crystal; symmetry; system; theory; remark; result; lab value
K2ThI6; P-31m; -; rev-vdW-DF2; -; hole conductivity effective mass (directional harmonic mean) 1.000 mₑ; -
Na2PbGeS4; I-42m; -; r²SCAN; -; enthalpy of formation -0.89 eV/atom; -
Ba3BN3; P4/mmm; -; TASK; doubtful; hole conductivity effective mass (directional harmonic mean) 0.647 mₑ; -
Na2CdCl4; Cmmm; on the lattice of Na2MgCl4; BEEF-vdW; -; calculated minimum direct energy gap 3.929 eV; -
TiTa2C2; Immm; in the unit cell of HfTa2C2; PBEsol; -; calculated band gap Eg 0.00 eV; -
Mo2WRh5; Amm2; -; HSE06; -; mean atomic volume 14.0 Å³/atom; -
Ca2CdZnSe4; R3m; -; DD-r2SCANH; -; calculated minimum direct energy gap 2.765 eV; -
Y2CuAl; Fm-3m; -; WC; without LO-TO splitting; top zone-centre optical mode 250 cm⁻¹; -
Cs2RuBr2Cl4; I4/mmm; -; MACE-MPA-0 (machine-learned potential); doubtful: the cell and its end members may not have kept one structure; mixing energy relative to Cs2RuBr6 and Cs2RuCl6 in the Fm-3m structure 2.217 meV/atom; -
ordered Zr0.25Ti0.75Cu; P4mm; -; PBEsol; -; "average DOS within approximately ±0.2 eV of the Fermi level 0.625 states/eV per atom; Voigt–Reuss–Hill shear modulus 62.26 GPa; Young's modulus E in the Hill approximation 162.7 GPa; C11 234.8 GPa; C12 66.66 GPa; C13 116.0 GPa"; -
Ba4SrAu2S7O; Cm; (100) biaxial strain, ε = +3%; RS-DDH; -; calculated minimum direct energy gap 1.443 eV; -
SnPtSe4; Imma; -; r²SCAN; -; "S-wave velocity of the polycrystalline material 1.950 km/s; θD from the mean sound velocity 218.5 K"; -
In2GaAsPSb; P1; -; PBEsol; -; "maximum zone-centre phonon frequency ω_max of the modelled cell 336.3 cm⁻¹; mixing energy relative to In2GaAs2Sb and In2GaP2Sb in the Cm structure -3.659 meV/atom"; -
Pt2Cu3; R-3m; +1.2% biaxial strain in the (0001) plane; SevenNet-l3i5 (machine-learned potential); without LO-TO splitting; top zone-centre optical mode 253 cm⁻¹; -
Na2Al2PoTe3; Fmm2; -; r²SCAN; -; average nearest-neighbor distance around Te (CN = 2) 2.648 Å; -
YAl2Ga2N5; R3m; -; PBEsol; without LO-TO splitting; top zone-centre optical mode 769 cm⁻¹; -
In3AlBi4; Pm; -; LDA; -; average DOS within approximately ±0.2 eV of the Fermi level 0.057 states/eV per atom; -
SrAlO3; Pm-3m; +1.5% shear strain between [110] and [001]; OFR2; -; "average DOS within approximately ±0.2 eV of the Fermi level 0.748 states/eV per atom; E(ε) − E(0) 0.543 meV/atom; shear component of the stress tensor 1.102 GPa"; -
4H-stannic sulfide; P63mc; -; r2SCAN+D3(BJ); -; calculated band gap Eg 1.59 eV; band gap = 2.22 eV (4-layer polytype, optical absorption)
zinc-blende Si0.5Ge0.5; -; -; TM; -; mean atomic volume 21.0 Å³/atom; -
Ta2HfMoP4; P3m1; in the unit cell of Ta2NbMoP4; HSE06; -; calculated band gap Eg 0.00 eV; -
MgZnK2F6; Fm-3m; -; vdW-DF3-opt1; without LO-TO splitting; top zone-centre optical mode 526 cm⁻¹; -
Li2CaCl2Br2; Cmmm; -; PBEsol; -; calculated band gap Eg 4.61 eV; -
HfSiO4; I41/amd; -; r2SCAN+D3(BJ); -; static dielectric constant κ 11.5; static permittivity = 9.71 (powder, LCR meter at 1 MHz)
ordered InP0.875As0.125; P3m1; -; r2SCAN+D4; -; enthalpy of formation -0.36 eV/atom; -
LaY2Cu; P4mm; -; LDA; -; B0 50 GPa; -
Ga2SSe2; Imm2; -; PET-MAD-S 1.6+D3(BJ) (machine-learned potential); -; "Voigt–Reuss–Hill shear modulus 23.61 GPa; Young's modulus E in the Hill approximation 58.29 GPa; Voigt-Reuss-Hill Poisson ratio ν_VRH 0.235; longitudinal sound velocity vl (polycrystalline) 3.836 km/s; S-wave velocity of the polycrystalline material 2.259 km/s; θD from the mean sound velocity 259.6 K"; -
Ti5AlC2; P-6m2; -; PET-OMAD-S (machine-learned potential); -; "Voigt–Reuss–Hill shear modulus 78.40 GPa; Young's modulus E in the Hill approximation 195.1 GPa; C11 264.6 GPa; C12 80.60 GPa; C13 61.72 GPa; C33 215.3 GPa"; -
rock-salt gallium mononitride; Fm-3m; -; DSH; -; calculated band gap Eg 2.43 eV; GaN (2H, P63mc): band gap = 3.4 eV
Cd6Ga2N; Fm-3m; -; PBEsol; -; B0 67 GPa; -
Tl2PbI4; C2/m; -; PET-OMat-S (machine-learned potential); -; mean atomic volume 45.8 Å³/atom; -
Li2BaCaSb2; P-3m1; -; HSE06; -; enthalpy of formation -1.09 eV/atom; -